{"formula": "AsCl2O12Rb5", "sg": "R3m, no. 160", "xc": "evGW0", "theoretical band gap [eV]": 6.85}
{"formula": "baryte (BaO4S)", "xc": "HSE06 hybrid DFT", "heat of formation [eV/atom]": -2.35, "experiment": "formation enthalpy -1473.2 kJ/mol (298 K)"}
{"formula": "C2FeKO6", "sg": "R-3, no. 148", "xc": "r2SCAN meta-GGA", "magnetic moment per atom [μ_B/atom]": 0.00}
{"formula": "K2Na3Cd5O5F5", "sg": "P4mm", "xc": "r2SCAN meta-GGA", "heat of formation [eV/atom]": -2.04}
{"formula": "Cs2O", "sg": "Pnnm, no. 58", "xc": "r2SCAN meta-GGA", "theoretical band gap [eV]": 1.34, "experiment": "Cs2O (R-3m): band gap 1.65 eV (powder, 4.2 K, optical absorption)"}
{"formula": "anti-CdI2-type Ti2O", "sg": "P-3m1", "xc": "DFT (PBE)", "shear modulus μ [GPa]": 106, "elastic modulus (E) [GPa]": 267}
{"formula": "ordered GdBr0.5Cl1.5", "sg": "P3m1, no. 156", "xc": "r2SCAN+rVV10", "density [g/cm3]": 5.15, "decomposition energy (negative if stable) [meV atom⁻¹]": 3, "E_coh per atom [eV/atom]": 4.64}
{"formula": "Na3Si5B3O16", "sg": "P63", "xc": "r2SCAN meta-GGA", "electronic dielectric permittivity εel (r2SCAN meta-GGA)": 2.48}
{"formula": "BeCs3KSe3", "sg": "P31c, no. 159", "xc": "r2SCAN+rVV10", "atomic volume [Å3/atom]": 35.8}
{"formula": "Sr2VSb3O12", "sg": "P2", "xc": "a learned potential, on a structure that the potential relaxed and DFT didn't", "volume of the MLFF-optimized structure without DFT optimization [Å3/atom]": 13.83, "MLIP formation energy (MLIP-relaxed structure, no DFT relaxation) [eV/atom]": -2.265, "energy relative to competing phases from a machine-learning potential, on a geometry optimized with the potential but not with DFT [meV atom⁻¹]": 58}
{"formula": "alpha-Gd2S3", "xc": "HSE06 hybrid DFT", "theoretical minimum vertical gap between the valence and conduction bands [eV]": 1.56, "density [g/cm3]": 6.15, "experiment": "density 6.14 g/cm³ (α, pycnometry)"}
{"formula": "CaFe3O6", "sg": "C2/m, no. 12", "xc": "r2SCAN meta-GGA", "atomic volume [Å3/atom]": 12.6}
{"formula": "ilmenite-type Cl3MgNa", "xc": "r2SCAN0", "theoretical minimum vertical gap between the valence and conduction bands [eV]": 8.03, "density [g/cm3]": 2.26, "decomposition energy (negative if stable) [meV atom⁻¹]": 6}
{"formula": "DyI3", "sg": "P63/mcm, no. 193", "xc": "HSE06 hybrid DFT", "remark": "4f levels left out", "theoretical band gap [eV]": 2.59}
{"formula": "H3ScTe3Y2", "sg": "P-62m, no. 189", "xc": "r2SCAN+rVV10", "density [g/cm3]": 6.10, "decomposition energy (negative if stable) [meV atom⁻¹]": 13, "E_coh per atom [eV/atom]": 4.31}
{"formula": "CsLu2AuO4", "sg": "P-6m2", "xc": "HSE06 hybrid DFT", "atomic volume [Å3/atom]": 16.8}
{"formula": "Li3TaO4", "sg": "P2/c", "case": "start: r²SCAN", "xc": "G0W0@r2SCAN", "G0W0-corrected r2SCAN minimum direct band gap [eV]": 7.08, "Eg,dir − Eg (G0W0 on r2SCAN) [eV]": 0.08, "experiment": "Li3TaO4 (alloy, Fm-3m): smallest direct gap 4.95 eV (diffuse reflectance)"}
{"formula": "Rb2KTaSe4", "sg": "Fddd", "xc": "r2SCAN meta-GGA", "magnetic moment per atom [μ_B/atom]": 0.00}
{"formula": "GeNi5Zn2", "sg": "Pmm2, no. 25", "xc": "r2SCAN meta-GGA", "shear modulus μ [GPa]": 55, "elastic modulus (E) [GPa]": 150}
{"formula": "ReTcTe4", "sg": "P-1, no. 2", "xc": "HSE06 hybrid DFT", "theoretical minimum vertical gap between the valence and conduction bands [eV]": 0.99}
{"formula": "LiTe2Y", "sg": "P-3m1, no. 164", "xc": "r2SCAN meta-GGA", "density [g/cm3]": 5.02, "decomposition energy (negative if stable) [meV atom⁻¹]": 22, "E_coh per atom [eV/atom]": 4.08}
{"formula": "AlCs2F6Li", "sg": "P4/mmm, no. 123", "xc": "r2SCAN meta-GGA", "heat of formation [eV/atom]": -3.38}
{"formula": "AsS3Tl3", "sg": "R3m, no. 160", "xc": "r2SCAN with spin-orbit coupling", "overall single-axis fraction of the CBM spin texture (r2SCAN) [%]": 50, "ΔE_valley (VBM, r2SCAN) [meV]": 0.000}
{"formula": "AgCrS2", "sg": "C2/m, no. 12", "xc": "DFT (PBE)", "highest magnetic moment on any atom [μB]": 2.57, "saturation magnetic polarisation Js [T]": 0.00, "energy change from FM to the most stable non-FM ordering [meV per magnetic atom]": -13, "experiment": "AgCrS2 (R3m): ordered moment 2.66 μB (for Cr, at 1.5 K, by neutron diffraction, on a powder)"}
{"formula": "BeCa2Li2O4", "sg": "C2/m, no. 12", "xc": "r2SCAN meta-GGA", "theoretical minimum vertical gap between the valence and conduction bands [eV]": 4.46}
{"formula": "LiMnGe", "sg": "P21/m", "xc": "r2SCAN meta-GGA", "magnetic moment per atom [μ_B/atom]": 0.00}
{"formula": "AgGdTe2", "sg": "P3m1, no. 156", "xc": "r2SCAN+rVV10", "density [g/cm3]": 6.82, "decomposition energy (negative if stable) [meV atom⁻¹]": 25, "E_coh per atom [eV/atom]": 4.15, "experiment": "AgGdTe2 (tetragonal, AgGdTe2 type): density 7.02 g/cm³ (X-ray)"}
{"formula": "BiCs2O6Pa", "sg": "Fm-3m, no. 225", "xc": "r2SCAN meta-GGA", "atomic volume [Å3/atom]": 16.6}
{"formula": "LiNiSn", "sg": "P63/mmc, no. 194", "xc": "the RPA on formation and cohesion (on PBEsol's orbitals)", "remark": "from white Sn", "ACFDT-RPA formation energy [eV/atom]": -0.36}
{"formula": "α-TeO2", "sg": "P41212", "xc": "diffusion Monte Carlo on cohesion (with LDA's fixed nodes)", "E_coh (DMC) [eV/atom]": 3.54, "experiment": "cohesive energy 3.57 eV per atom (heats of formation)"}
{"formula": "MnO2", "sg": "I41/amd, no. 141", "xc": "r2SCANh", "magnetic moment per atom [μ_B/atom]": 0.00}
{"formula": "SSb2Se2", "sg": "R-3m, no. 166", "xc": "r2SCAN+rVV10", "density [g/cm3]": 5.50, "decomposition energy (negative if stable) [meV atom⁻¹]": 24, "E_coh per atom [eV/atom]": 3.09}